First-principles data

We ran PBEsol on CdCu3O4 (space group Pm, No. 6) (at 5 GPa) and found that its longest center-to-vertex distance in the O coordination polyhedron is 2.160 Å and its ΔV/V_0 is -3.659 %. When a sheet of SeSn (+4.5% biaxial strain in its plane) is calculated with PBEsol (remark: doubtful: the k-points may have missed a band edge, or a crossing of bands), the theoretical lowest direct band-gap energy E_dir is 1.125 eV. We ran PBE+rVV10L on BaSrTiPbO6 (space group Pmm2) (remark: doubtful) and found that its hole effective mass (harmonic mean over directions) is 1.209 m_0. When Al7Co4Cu3 (space group P3m1, No. 156) (+0.8% uniaxial strain along [11-20]) is calculated with PBE, the mean density of states in a window of roughly ±0.4 eV centred on E_F is 0.634 states/eV per atom, the spin polarisation in the vicinity of the Fermi level is -30.96 %, the highest spin magnetic moment among all atomic sites is 1.180 μB, the strain energy is 0.352 meV per atom and the σ_uniaxial (tensile > 0) is 1.027 GPa. In experiments on CSi (6H, P63mc), the hole mass is 1 m_e (p-type, Hall measurements). We ran PBE+D3 on 14H-CSi (-1.5% biaxial strain in the (10-10) plane) and found that its hole effective mass (harmonic mean over directions) is 0.710 m_0. We ran PBE0@PBE on vacancy-ordered double perovskite Cl6PtRb2 and found that its theoretical E_g is 3.99 eV. When LiBiO3 (space group R-3c) is calculated with PBEsol (remark: without LO-TO splitting), the highest phonon wavenumber at q = 0 (without LO–TO splitting) is 577 1/cm. When BaCaO6Zr2 (space group Cmmm, No. 65) is calculated with PBE, the formation energy from the elements is -3.24 eV per atom. When HfS4Ti (space group P-3m1, No. 164) (-1% biaxial strain in the (0001) plane) is calculated with PET-OMat-S+D3(BJ) (machine-learned potential), the strain energy is 1.941 meV per atom and the direction-averaged in-plane stress σ_ip (positive for tension) is -1.586 GPa. Measurements on La2O2Se (P-3m1) find a volume of 20.44 Å³/atom (diffraction). When La2O2Se (space group P-3m1, No. 164) is calculated with PBEsol, the atomic volume is 20.1 Å³/atom. We ran GFN1-xTB (tight binding) on B2NP (space group P-6m2, No. 187) (remark: doubtful: it relaxed to a cell whose proportions differ from the given one's by over 8%) and found that its G_Hill is 18.16 GPa, its isotropic Young's modulus in the Voigt–Reuss–Hill (VRH) scheme is 51.59 GPa, its elastic constant C11 is 402.7 GPa, its elastic constant C12 is 392.1 GPa, its elastic constant C13 is 12.02 GPa and its elastic constant C33 is 30.93 GPa. We ran PBEsol+SOC on hexagonal WC (space group P-6m2) and found that its mean density of states in a window of roughly ±0.2 eV centred on E_F is 0.156 states/eV per atom and its avg. Fermi velocity v_F is 4.737 10⁵ m/s. When Cr3Mo4N7 (space group C2/m, No. 12) is calculated with SevenNet-l3i5 (machine-learned potential), the atomic volume is 9.5 Å³/atom. When Mn2SnMoO7 (space group Cm) (+2% biaxial strain in the (001) plane, other dimensions held) is calculated with MACE-MPA-0 (machine-learned potential) (remark: doubtful: it relaxed to a cell whose proportions differ from the given one's by over 8%), the strain energy is 7.619 meV per atom and the direction-averaged in-plane stress σ_ip (positive for tension) is 3.895 GPa. When C2Hf3N4Nb3 (space group Cm, No. 8) is calculated with optB88-vdW, the atomic volume is 11.6 Å³/atom. When HgPbSSe (space group R3m, No. 160) is calculated with WC, the hole effective mass (harmonic mean over directions) is 0.534 m_0. Experimentally, HfN (Fm-3m) has a shear modulus of 174 GPa (rock salt), a Young's modulus of 464 GPa (NaCl type), a C11 of 679 GPa (295 K, neutron scattering) and a C12 of 119 GPa (rock salt). We ran r²SCAN on B1 HfN and found that its mean density of states in a window of roughly ±0.2 eV centred on E_F is 0.296 states/eV per atom, its avg. Fermi velocity v_F is 11.13 10⁵ m/s, its G_Hill is 168.6 GPa, its isotropic Young's modulus in the Voigt–Reuss–Hill (VRH) scheme is 424.3 GPa, its elastic constant C11 is 633.3 GPa and its elastic constant C12 is 121.9 GPa. We ran SCAN on SrLaFeTiO6 (space group F-43m) and found that its magnetic moment per atom is 0.50 μ_B/atom. We ran PBEsol on ClHNa2 (space group R-3m, No. 166) (-2.4% biaxial strain in the (0001) plane) and found that its atomic volume is 17.7 Å³/atom. When C2N2Se2Sr (space group C2/c, No. 15) (-3.6% uniaxial strain along [001], other dimensions held) is calculated with PBEsol, the strain energy is 4.379 meV per atom and the σ_uniaxial (tensile > 0) is -1.892 GPa. When Si8TaTi3 (space group C222, No. 21) is calculated with optB86b-vdW, the formation energy from the elements is -0.55 eV per atom. When AlAs4GaIn2 (space group P-42m, No. 111) is calculated with PBEsol, the theoretical lowest direct band-gap energy E_dir is 0.236 eV. When B2 BrRb (+2.25% uniaxial strain along [110]) is calculated with PBE (remark: doubtful), the hole effective mass (harmonic mean over directions) is 1.304 m_0. When L12 Au3Ni (space group Pm-3m) (at 6 GPa) is calculated with r²SCAN (remark: doubtful), the mean density of states in a window of roughly ±0.2 eV centred on E_F is 0.542 states/eV per atom. In experiments on unstrained PTa (I41md), the highest zone-centre phonon is 411 cm⁻¹ (single crystal, Raman at room temperature). We ran PBEsol on PTa (space group I41md, No. 109) (-2.4% uniaxial strain along [100], other dimensions held) (remark: without LO-TO splitting) and found that its highest phonon wavenumber at q = 0 (without LO–TO splitting) is 420 1/cm. When SnNF (space group F-43m) is calculated with LDA, the theoretical lowest direct band-gap energy E_dir is 0.315 eV. When Na2PtZn (space group P4/mmm, No. 123) is calculated with SevenNet-l3i5 (machine-learned potential), the lowest optical phonon frequency at Γ (imaginary shown as negative) is 102.2 1/cm. When AsIn4PSb2 (space group P3m1, No. 156) (-0.75% biaxial strain in the (0001) plane) is calculated with r²SCAN, the lattice strain Δd/d_0 of the (0001) planes is 0.385 %. When CoMnNiPt (space group Pmm2, No. 25) (+1% biaxial strain in the (100) plane) is calculated with PBEsol, the mean density of states in a window of roughly ±0.2 eV centred on E_F is 1.065 states/eV per atom, the avg. Fermi velocity v_F is 2.414 10⁵ m/s, the spin polarisation in the vicinity of the Fermi level is -18.44 %, the highest spin magnetic moment among all atomic sites is 3.244 μB, the strain energy is 2.732 meV per atom and the direction-averaged in-plane stress σ_ip (positive for tension) is 4.075 GPa. We ran PBE on InN2Sc (space group P3m1, No. 156) and found that its a is 3.277 Å, its c-axis lattice parameter is 15.85 Å, its volumetric mass density is 6.347 g/cc and its mean distance to the closest neighbouring atom is 2.291 Å. We ran PBE on BiGaGeS4 (space group I-4m2, No. 119) and found that its volumetric mass density is 5.070 g/cc, its mean distance to the closest neighbouring atom is 2.581 Å, its a is 5.468 Å, its c-axis lattice parameter is 10.51 Å and its average distance from the S site to its first coordination shell is 2.714 Å. When In3GaN4 (space group Pm) (+3.6% shear strain between [010] and [100]) is calculated with r²SCAN, the strain energy is 3.367 meV per atom and the τ is 2.061 GPa.